## rhombohedral SiSb<sub>2</sub>Te<sub>4</sub> (R3m), R3m ordering, 10% unlike pairs
r²SCAN+rVV10 results
density of states within about 0.4 eV of the Fermi level: 0.364 states/eV per atom
energy relative to the R-3m order with 40% unlike pairs: 27.67 meV/atom

## tetragonal MoVO<sub>5</sub> (P4/n)
PBEsol results
density of states within about 0.4 eV of the Fermi level: 0.249 states/eV per atom
spin polarisation near the Fermi level: 23.06 %
largest spin moment on one atom: 0.541 μB
measured: ordered moment 0.41 μB (for V, 2 K, neutron powder diffraction)

## triclinic C<sub>18</sub>H<sub>10</sub>F<sub>2</sub>N<sub>2</sub>O<sub>4</sub> (P-1), under an applied pressure of 2 GPa
r²SCAN+D3(BJ) results
density of states within about 0.4 eV of the Fermi level: 0.078 states/eV per atom

## monoclinic PdMoTe<sub>4</sub> (P2<sub>1</sub>/c)
mBEEF results
density of states within about 0.4 eV of the Fermi level: 0.567 states/eV per atom

## trigonal Re<sub>2</sub>Mo<sub>2</sub>S<sub>3</sub>Te<sub>5</sub> (P3m1), under an applied pressure of 0.5 GPa
r2SCAN results
density of states within about 0.4 eV of the Fermi level: 0.344 states/eV per atom
spin polarisation near the Fermi level: 25.67 %
largest spin moment on one atom: 0.760 μB

## orthorhombic AgCu<sub>3</sub>Ni<sub>6</sub>Ca<sub>2</sub> (Imm2), [001] axis strained uniaxially by +0.75%
SOGGA results
density of states within about 0.4 eV of the Fermi level: 1.003 states/eV per atom
energy relative to the unstrained cell: 0.372 meV/atom
uniaxial stress, positive in tension: 1.147 GPa

## YLu2Sc3Pd6 (Immm)
HSE06 results
density of states within about 0.4 eV of the Fermi level: 0.501 states/eV per atom

## hexagonal In<sub>3</sub>FeZr<sub>2</sub> (P6<sub>3</sub>/mmc)
LDA results
remark: not the ground state
density of states within about 0.4 eV of the Fermi level: 1.095 states/eV per atom
spin polarisation near the Fermi level: -16.22 %

## monoclinic Re<sub>2</sub>W<sub>2</sub>S<sub>7</sub>Te (Pm)
rev-vdW-DF2 results
density of states within about 0.4 eV of the Fermi level: 0.466 states/eV per atom

## orthorhombic MoV<sub>11</sub> (Immm)
LDA results
density of states within about 0.4 eV of the Fermi level: 1.546 states/eV per atom

## trigonal Zr<sub>3</sub>S<sub>2</sub>Se<sub>2</sub>Te<sub>2</sub> (P-3m1), P-3m1 ordering, 0% unlike pairs
rev-vdW-DF2 results
density of states within about 0.4 eV of the Fermi level: 0.287 states/eV per atom
energy relative to the P3m1 order with 33% unlike pairs: -4.785 meV/atom

## monoclinic NiHfGe (P2<sub>1</sub>/m)
PBEsol results
remark: doubtful: the average over energy may be far from the value at the Fermi level itself, and can even change the other way
density of states within about 0.4 eV of the Fermi level: 0.372 states/eV per atom

## triclinic C<sub>14</sub>H<sub>10</sub>N<sub>4</sub>S<sub>4</sub> (P-1), under an applied pressure of 1 GPa
HSE06+D3(BJ) results
density of states within about 0.4 eV of the Fermi level: 0.106 states/eV per atom

## monoclinic VNiO<sub>4</sub> (C2/m), [010] axis strained uniaxially by +1.5%
r²SCAN+rVV10 results
density of states within about 0.4 eV of the Fermi level: 0.199 states/eV per atom
spin polarisation near the Fermi level: 95.75 %
largest spin moment on one atom: 0.932 μB

## tetragonal Mo<sub>5</sub>Ge<sub>3</sub> (I4/mcm), [110] axis strained uniaxially by -2.25%
HSE06 results
density of states within about 0.4 eV of the Fermi level: 0.502 states/eV per atom

## tetragonal Pd<sub>2</sub>Ni<sub>2</sub>Fe<sub>7</sub>Mn<sub>3</sub> (P4mm)
GAM results
density of states within about 0.4 eV of the Fermi level: 0.691 states/eV per atom
spin polarisation near the Fermi level: -29.62 %

## orthorhombic SnGa<sub>6</sub>Ag (Cmmm), ordered variant in P4/mmm
PBEsol results
density of states within about 0.4 eV of the Fermi level: 0.374 states/eV per atom

## tetragonal BiSc<sub>7</sub>O<sub>4</sub>Se<sub>8</sub> (I4mm)
r2SCAN results
remark: doubtful: the average over energy may be far from the value at the Fermi level itself, and can even change the other way
density of states within about 0.4 eV of the Fermi level: 0.168 states/eV per atom

## orthorhombic GaRu<sub>8</sub>Ge<sub>2</sub> (Immm)
PBEsol results
density of states within about 0.4 eV of the Fermi level: 0.990 states/eV per atom
shear modulus (Hill average): 73.88 GPa
Young's modulus (Hill average): 202.8 GPa
Poisson's ratio (Hill average): 0.372
longitudinal speed of sound in a polycrystal: 5.692 km/s
transverse speed of sound in a polycrystal: 2.569 km/s

## rhombohedral HgCrO<sub>2</sub> (R-3m), ferromagnetic alignment
r2SCAN results
density of states within about 0.4 eV of the Fermi level: 0.392 states/eV per atom
spin polarisation near the Fermi level: 77.60 %
largest spin moment on one atom: 2.554 μB

## trigonal ZnSn<sub>5</sub>Se<sub>3</sub>Te<sub>3</sub> (P3m1), same cell size and shape as Cd<sub>5</sub>ZnSe<sub>3</sub>Te<sub>3</sub>
HSE06 results
density of states within about 0.4 eV of the Fermi level: 0.231 states/eV per atom

## tetragonal CoFeV<sub>10</sub> (I4/mmm), same cell size and shape as Nb<sub>10</sub>FeCo
PBEsol results
remark: doubtful
density of states within about 0.4 eV of the Fermi level: 1.575 states/eV per atom
spin polarisation near the Fermi level: -5.18 %
largest spin moment on one atom: 2.300 μB

## In4Al2N3Sb3 (P3m1)
r2SCAN results
density of states within about 0.4 eV of the Fermi level: 0.304 states/eV per atom

## cubic Bi<sub>2</sub>SnHg (Pm-3m)
v2-sregTM results
density of states within about 0.4 eV of the Fermi level: 0.541 states/eV per atom